Calculated properties

[HSE06] MoAlB4 (space group P6/mmm), -0.8% uniaxial strain along [1-100]: atomic volume = 8.5 Å3/atom
[WC] PdIn (space group P63/mmc): atomic volume = 20.3 Å3/atom
[PBEsol] WRuCN (space group Amm2, no. 38): atomic volume = 10.1 Å3/atom
[PBEsol] Pt2Hf2S2Te5Se (space group Cm, no. 8): atomic volume = 24.1 Å3/atom
[PET-OMAD-S (machine-learned potential)] L12 InPt3: atomic volume = 15.9 Å3/atom [experiment: volume 15.86 Å³/atom (diffraction)]
[MACE-MPA-0 (machine-learned potential)] Ga2In2AsP2Sb (space group P2, no. 3), biaxial ε∥ = +1%, (100) plane: atomic volume = 26.8 Å3/atom
[PET-MAD-S 1.6+D3(BJ) (machine-learned potential)] Cs2GeF2Cl4 (space group I4/mmm, no. 139), at 4 GPa: atomic volume = 23.0 Å3/atom
[PBEsol] CdBaH2O2F2 (space group Pm, no. 6): atomic volume = 14.0 Å3/atom
[LDA] AlIn3PAs3 (space group R3m, no. 160): atomic volume = 25.6 Å3/atom
[r2SCAN] ZnFe2MnN (space group P4/mmm, no. 123), biaxial ε∥ = +1%, (110) plane: atomic volume = 11.6 Å3/atom
[LDA] 1T-HfSe2: atomic volume = 23.4 Å3/atom
[PET-OMat-S (machine-learned potential)] B2 CuPd (space group Pm-3m, no. 221): atomic volume = 13.6 Å3/atom [experiment: volume 13.34 Å³/atom (diffraction)]
[BEEF-vdW] MoSiGe (space group P3212): atomic volume = 14.4 Å3/atom
[HSE06] VGaFe2 (space group P4/mmm): atomic volume = 11.3 Å3/atom
[PET-OMat-S (machine-learned potential)] PbAg2STe2 (space group Cmc2_1, no. 36): atomic volume = 32.2 Å3/atom
[r2SCAN] YLuH4 (space group P4/mmm), 1 + 1 superlattice: atomic volume = 11.0 Å3/atom
[Stillinger-Weber (force field)] ZnTe (space group F-43m), +1.2% uniaxial strain along [110]: atomic volume = 28.5 Å3/atom [experiment: unstrained ZnTe (F-43m): volume 28.22 Å³/atom (diffraction)]
[HSE06] Ca2SrTe2Se (space group C2/m, no. 12): atomic volume = 31.9 Å3/atom
[MS-B86bl] MoFe3Si2 (space group P4/mmm): atomic volume = 11.1 Å3/atom
[HSE06] Cd2Pb4Se5Te (space group P-3m1, no. 164): atomic volume = 28.0 Å3/atom
[LDA] K2SnZn2Te4 (space group C2/m): atomic volume = 30.4 Å3/atom
[r2SCAN+rVV10] antiperovskite Ca3NBi: atomic volume = 23.2 Å3/atom [experiment: volume 23.36 Å³/atom (diffraction)]
[PBEsol] WSc2B6 (space group P6/mmm, no. 191): atomic volume = 9.1 Å3/atom
[PBEsol] YNi3Mn2 (space group P6/mmm): atomic volume = 14.0 Å3/atom